{"formula": "CaYCu2Si2", "sg": "P-3m1", "xc": "r2SCAN meta-GGA", "mean Bader basin volume V_Bader of Ca [Å^3]": 14.0, "mean Bader basin volume V_Bader of Y [Å^3]": 15.4, "mean Bader basin volume V_Bader of Cu [Å^3]": 18.7, "mean Bader basin volume V_Bader of Si [Å^3]": 24.8}
{"formula": "Tl2Ra3O5Cl2", "sg": "I4/mmm", "xc": "r2SCAN meta-GGA", "spectral reflectance R(λ) at 450 nm [%]": 15, "spectral reflectance R(λ) at 550 nm [%]": 14, "spectral reflectance R(λ) at 633 nm [%]": 13, "spectral reflectance R(λ) at 650 nm [%]": 13}
{"formula": "SrPb2IrO6", "sg": "P21/c", "xc": "r2SCAN meta-GGA", "formation energy [eV atom⁻¹]": -1.5}
{"formula": "Fe2RhBr8", "sg": "Cm", "xc": "r2SCAN+U+rVV10", "magnetic moment [μB/atom]": 0.0}
{"formula": "La2YScP4", "sg": "P2/m", "xc": "r2SCAN meta-GGA", "D(EF) [per eV per atom]": 0.068}
{"formula": "Ba2Sr6Cu5Co3O24", "sg": "P2", "xc": "HSE06 hybrid DFT", "maximum magnitude of the atomic-sphere moment μ(Co) [μ_B]": 2.75, "maximum magnitude of the atomic-sphere moment μ(Cu) [μ_B]": 0.73, "maximum magnitude of the atomic-sphere moment μ(O) [μ_B]": 0.55}
{"formula": "Li4FeSbPo2O12", "sg": "P1", "xc": "HSE06 hybrid DFT", "computed energy gap [eV]": 1.7}
{"formula": "LaB2C", "sg": "R-3m", "xc": "r2SCAN meta-GGA", "real dielectric function ε1(633 nm)": 5.1, "imaginary relative permittivity (2nk) at 633 nm": 12}
{"formula": "NaInAs2O7", "sg": "C2/c", "xc": "r2SCAN meta-GGA", "n-type DOS effective mass [mₑ]": 0.40, "Nc at 300 K [cm^-3]": 6.3e+18, "energy separation to the next conduction band [eV]": 0.93, "hole eff. mass [mₑ]": 13, "DOS effective mass m*_DOS (holes) [mₑ]": 13, "valence-band effective DOS at 300 K [cm^-3]": 1.2e+21}
{"formula": "CuMg3O4", "sg": "Cmmm", "xc": "r2SCAN+U", "ΘCW [K]": -16}
{"formula": "C5H10BrN3O", "sg": "P-1", "xc": "r2SCAN+rVV10", "volume [Å3/atom]": 10, "measured": "volume 10.03 Å³/atom (295 K, diffraction)"}
{"formula": "BaLu2S4", "sg": "Pnma", "xc": "r2SCAN meta-GGA", "distance to the convex hull [meV per atom]": 0.0, "cohesive energy Ec [eV atom⁻¹]": 5.65, "ρ_calc [g/cm³]": 5.93, "measured": "density 5.99 g/cm³ (CaFe2O4 type, X-ray density)"}
{"formula": "BaRhF5", "sg": "C2/c", "xc": "r2SCAN meta-GGA", "VB1–VB2 splitting [eV]": 0.00}
{"formula": "La2NiPuO8", "sg": "P-1", "xc": "r2SCAN+U", "n-type DOS effective mass [mₑ]": 1.1, "Nc at 300 K [cm^-3]": 2.8e+19, "spacing of the two lowest conduction bands in the spin channel of the CBM [eV]": 0.44, "spin splitting between the conduction band edges [eV]": 0.40, "hole eff. mass [mₑ]": 4.4, "DOS effective mass m*_DOS (holes) [mₑ]": 5.7}
{"formula": "BaPtPbH2", "sg": "P63/mmc", "xc": "r2SCAN meta-GGA", "magnetic moment [μB/atom]": 0.1}
{"formula": "Hf2C", "sg": "P-3m1", "xc": "r2SCAN meta-GGA", "σ_abs/V for a small spherical nanoparticle in water at λ = 400–700 nm [μm²/μm³]": 16, "σ_abs/V for a small spherical nanoparticle in water at λ = 700–1350 nm [μm²/μm³]": 9.4}